Simulation summary

cubic zirconium(III) nitride by AM05 => volume 11.8 Å³/atom [expt.: volume = 11.99 Å³/atom (diffraction)]
Cd3S2Se (Imm2) by r²SCAN+D3(BJ) => volume 26.1 Å³/atom